Calculated properties

When tetragonal IrNiCo₂Fe₄ in P4/mmm, #123 is calculated with r²SCAN, the largest local moment is 3.23 μ_B, the saturation magnetisation μ_0M_s is 2.16 T, the modulus of the electron spin polarization P(EF) is 70 % and the energy change from FM to the most stable non-FM ordering is 34 meV per magnetic atom.

When triclinic MnZn₄O₂N₃ in P1, #1 is calculated with r2SCAN+rVV10 (remark: the magnetic order is undecided), the largest local moment is 1.60 μ_B, the saturation magnetisation μ_0M_s is 0.21 T and the energy change from FM to the most stable non-FM ordering is 0.0 meV per magnetic atom.

We ran r2SCAN+U on monoclinic V₂YCaO₆ in P2₁, #4 (remark: the magnetic order is undecided) and found that its largest local moment is 1.39 μ_B, its saturation magnetisation μ_0M_s is 0.32 T and its energy change from FM to the most stable non-FM ordering is 0.0 meV per magnetic atom.

We ran r²SCAN on tetragonal Al₄Pt₁₅Np in P4/m, #83 (remark: the magnetic order is undecided) and found that its largest local moment is 2.86 μ_B, its saturation magnetisation μ_0M_s is 0.00 T, its modulus of the electron spin polarization P(EF) is 0.0 % and its energy change from FM to the most stable non-FM ordering is -4 meV per magnetic atom.

We ran HSE on rhombohedral Nb₄Tl₄O₁₃ in R3m, #160 and found that its largest local moment is 0.58 μ_B, its saturation magnetisation μ_0M_s is 0.08 T and its energy change from FM to the most stable non-FM ordering is 77 meV per magnetic atom.

We ran r2SCAN+U+rVV10 on monoclinic Mn₅Na₂Cl₁₂ in P2/m, #10 (remark: the magnetic order is undecided) and found that its largest local moment is 4.52 μ_B, its saturation magnetisation μ_0M_s is 0.65 T and its energy change from FM to the most stable non-FM ordering is 0.0 meV per magnetic atom.

When orthorhombic Fe₂Ag₂CaS₅ in Cmc2₁, #36 is calculated with r²SCAN, the largest local moment is 3.39 μ_B, the saturation magnetisation μ_0M_s is 0.00 T and the energy change from FM to the most stable non-FM ordering is -473 meV per magnetic atom.

We ran GGA-PBE on trigonal V₂B₅O₁₀ in P321, #150 and found that its largest local moment is 1.85 μ_B, its saturation magnetisation μ_0M_s is 0.37 T, its modulus of the electron spin polarization P(EF) is 100 % and its energy change from FM to the most stable non-FM ordering is 0.0 meV per magnetic atom.

We ran r2SCANh on tetragonal Co₂CuO₄ in I4₁/amd, #141 and found that its largest local moment is 0.69 μ_B, its saturation magnetisation μ_0M_s is 0.00 T and its energy change from FM to the most stable non-FM ordering is -12 meV per magnetic atom.

We ran r2SCAN+U on orthorhombic CoNiSiO₄ in Imma, #74 and found that its largest local moment is 2.61 μ_B, its saturation magnetisation μ_0M_s is 0.00 T and its energy change from FM to the most stable non-FM ordering is -1 meV per magnetic atom.

When C15b Ni₅Hf is calculated with r²SCAN, the largest local moment is 0.64 μ_B, the saturation magnetisation μ_0M_s is 0.24 T, the modulus of the electron spin polarization P(EF) is 59 % and the energy change from FM to the most stable non-FM ordering is 51 meV per magnetic atom.

We ran r²SCAN on cubic CdRh₂Fe in Fm-3m, #225 and found that its largest local moment is 3.45 μ_B, its saturation magnetisation μ_0M_s is 0.90 T, its modulus of the electron spin polarization P(EF) is 43 % and its energy change from FM to the most stable non-FM ordering is 227 meV per magnetic atom.

We ran r²SCAN on LuMnNi3Cu in R3m and found that its largest local moment is 4.10 μ_B, its saturation magnetisation μ_0M_s is 0.70 T, its modulus of the electron spin polarization P(EF) is 46 % and its energy change from FM to the most stable non-FM ordering is 27.4 meV per magnetic atom.

We ran r2SCAN+rVV10 on Bi2MnGaO6 in Cm and found that its largest local moment is 3.21 μ_B, its saturation magnetisation μ_0M_s is 0.36 T and its energy change from FM to the most stable non-FM ordering is 11 meV per magnetic atom.

When monoclinic Mn₃Sm₂O₈ in C2/m, #12 is calculated with r2SCAN+U (remark: 4f moments left out; the magnetic order is undecided), the largest local moment is 4.19 μ_B, the saturation magnetisation μ_0M_s is 0.78 T and the energy change from FM to the most stable non-FM ordering is 0.0 meV per magnetic atom.

When hexagonal CoCrGe in P6₃/mmc, #194 is calculated with GGA-PBE, the largest local moment is 2.39 μ_B, the saturation magnetisation μ_0M_s is 0.00 T, the modulus of the electron spin polarization P(EF) is 0.0 % and the energy change from FM to the most stable non-FM ordering is -142 meV per magnetic atom.

We ran r²SCAN on monoclinic AgLuEuS₃ in C2/m, #12 (remark: the magnetic order is undecided) and found that its largest local moment is 6.81 μ_B, its saturation magnetisation μ_0M_s is 0.00 T, its modulus of the electron spin polarization P(EF) is 0.0 % and its energy change from FM to the most stable non-FM ordering is -1 meV per magnetic atom.

We ran r2SCAN+U on Na3LiFe4O8 in P4332 and found that its largest local moment is 4.01 μ_B, its saturation magnetisation μ_0M_s is 0.00 T and its energy change from FM to the most stable non-FM ordering is -2 meV per magnetic atom.

When orthorhombic CrBiO₃ is calculated with r2SCAN+U, the largest local moment is 2.41 μ_B, the saturation magnetisation μ_0M_s is 0.00 T and the energy change from FM to the most stable non-FM ordering is -30 meV per magnetic atom. In experiments on CrBiO3 (C2/c), the saturation moment per atom is 0.01 μB (in a saturating field, approximate weak net moment of antiferromagnet, below 120 K). In experiments on CrBiO3 (C2/c), the ordered moment is 2.55 μB (for Cr, by neutron diffraction).

When tetragonal MnI₂·2H₂O in I-4m2, #119 is calculated with r2SCAN+rVV10, the largest local moment is 4.05 μ_B, the saturation magnetisation μ_0M_s is 0.00 T and the energy change from FM to the most stable non-FM ordering is -57 meV per magnetic atom.

When tetragonal SnMnSr₂O₆ in I4/m, #87 is calculated with r²SCAN, the largest local moment is 2.49 μ_B, the saturation magnetisation μ_0M_s is 0.00 T and the energy change from FM to the most stable non-FM ordering is -6.3 meV per magnetic atom.

When trigonal Cr₂SbAsO₆ in P-3, #147 is calculated with r²SCAN, the largest local moment is 2.34 μ_B, the saturation magnetisation μ_0M_s is 0.00 T and the energy change from FM to the most stable non-FM ordering is -95 meV per magnetic atom.

When cotunnite-type EuCl₂ is calculated with r2SCAN+rVV10, the largest local moment is 6.87 μ_B, the saturation magnetisation μ_0M_s is 1.11 T and the energy change from FM to the most stable non-FM ordering is 2 meV per magnetic atom.

When tetragonal Co₂EuP₂ in I4/mmm, #139 is calculated with r²SCAN, the largest local moment is 6.74 μ_B, the saturation magnetisation μ_0M_s is 1.22 T, the modulus of the electron spin polarization P(EF) is 37 % and the energy change from FM to the most stable non-FM ordering is 3 meV per magnetic atom.